First-principles data

Compound; Symmetry; Case; Functional; Volume [Å³/atom]; expt.
SnSiO4; F-43m, cubic; -; MACE-MPA-0 (machine-learned potential); 22.9; -
BiSbTe3; C2, monoclinic; -; DFT (PBE); 37.3; -
BaHg; Pm-3m; +1% biaxial strain in the (001) plane; optB86b-vdW; 35.2; -
HfNbCN; P3m1; -; PET-OMAD-S (machine-learned potential); 11.2; -
hcp Cu; P63/mmc; +3% uniaxial strain along [11-20]; DFT (PBE); 12.1; unstrained Cu (Fm-3m): volume 11.49 Å³/atom (180 K, diffraction)
B8 aluminium phosphide; -; under biaxial strain of +0.5% in the (0001) plane; DFT-LDA; 15.7; -
CaCuOSe; Cmcm, orthorhombic; -; WC; 16.0; -
NaLiS2; P63/mmc, hexagonal; under biaxial strain of -3% in the (0001) plane; revTPSS; 18.7; -